Crystal & Symmetry & Case & experimental value & Theory & Remark & Refractive index & Birefringence \\
\hline
K2CrO4 & Pnma & on the r2SCAN+D4 structure & refractive index = 1.722 (tarapacaite, α, orthorhombic, single crystal, at 589 nm) & DFT (r2SCAN) & of the electrons alone, at long wavelengths & 1.65 & 0.0180 \\
rhombohedral Sb₂Te₃ & R3̄m, #166 & - & refractive index = 9 (trigonal) & BLYP & it relaxed far from the starting structure; of the electrons alone, at long wavelengths & 3.86 & 3.02 \\
calcite (CaCO₃) & - & - & refractive index = 1.59 (293 K), size of the birefringence = 0.172 (calcite, at 589 nm) & DFT-PBE & of the electrons alone, at long wavelengths & 1.65 & 0.186 \\
NaCl-type LiI & - & - & refractive index = 1.955 (at 589.3 nm) & revPBE & of the electrons alone, at long wavelengths & 1.98 & 0.000 \\